At the r2SCAN level, CuIrS2 (P21/m) (remark: doubtful) shows a harmonic average of the effective mass of holes over crystal directions of 0.726 m0.

At the HSE06 level, ScAgZnAl (F-43m) shows a wavenumber of the lowest-lying optical phonon at the Brillouin zone centre (negative if imaginary) of 120.1 cm⁻¹.

At the HSE06 level, vacancy-ordered double perovskite Rb₂PtBr₆ (Fm-3m) shows a mean atomic volume of 33.7 Å³/atom.

According to HSE06, tetragonal Pb₄Bi₂O (I4/mmm) (on the lattice of Ca4Bi2O) has a calculated bandgap of 0.00 eV.

At the HSE06 level, tetragonal Ti₅Cu₃ (P4/mmm) shows a calculated bandgap of 0.00 eV.

According to LDA, Sc3RbCu2O6 (C2/m) has a conduction-band effective mass of 0.67 m0.

At the SevenNet-l3i5 (machine-learned potential) level, monoclinic ordered Mg₂Pd₃Sb₀.₅As₀.₅ (C2/m) shows a shear modulus (VRH average) of 15.61 GPa, an E_VRH of 44.19 GPa, a maximum phonon frequency at Γ (simulation cell) of 266.9 cm⁻¹, a Poisson's ratio ν_H in the Hill approximation of 0.415, a longitudinal sound velocity v_l (polycrystalline) of 3.718 km s⁻¹ and a polycrystalline transverse sound velocity of 1.414 km s⁻¹.

According to WC, TeO2 (C2) (at 4.5 GPa) has a calculated bandgap of 2.59 eV. When TeO2 (amorphous) at ambient pressure is measured, the optical gap is 3.79 eV (UV optical absorption).

According to vdW-DF, monoclinic ordered In₀.₅Ga₀.₂₅Al₀.₂₅Sb₀.₅As₀.₂₅P₀.₂₅ (Cm) has a formation energy referenced to the Cm phases of In₂GaAlAs₃P and In₂GaAlSb₃P of 1.381 meV per atom.

According to TM, rhombohedral BiSb (R3m) (remark: doubtful: so small a gap may close between the k-points) has a calculated bandgap of 0.02 eV.

At the r2SCAN level, orthorhombic ordered In₀.₅Al₀.₅As₀.₇₅P₀.₂₅ (Amm2) (remark: without LO-TO splitting) shows a highest optical phonon frequency at Γ of 387 cm⁻¹.

According to PBEsol, tetragonal NaCdPO₄ (I-4) (+1.5% biaxial strain in the (100) plane) has a mean atomic volume of 15.7 Å³/atom. When unstrained NaCdPO4 (Pna21) is measured, the volume is 12.71 Å³/atom (diffraction).

According to BEEF-vdW, cubic Sc₄Pt₄Bi₃Sb (P-43m) has a calculated bandgap of 0.00 eV.

At the MACE-MPA-0 (machine-learned potential) level, trigonal RbScZnBr₆ (P312) shows a B_0 of 13 GPa.

At the PET-OMat-S (machine-learned potential) level, monoclinic K₃MgCoBiO₆ (C2) shows a wavenumber of the lowest-lying optical phonon at the Brillouin zone centre (negative if imaginary) of 103.1 cm⁻¹.

According to r2SCAN+rVV10, tetragonal Ta₃W₂Co (P4/mmm) has an electronic density of states near the Fermi level (within about 0.2 eV) of 0.749 states/eV per atom.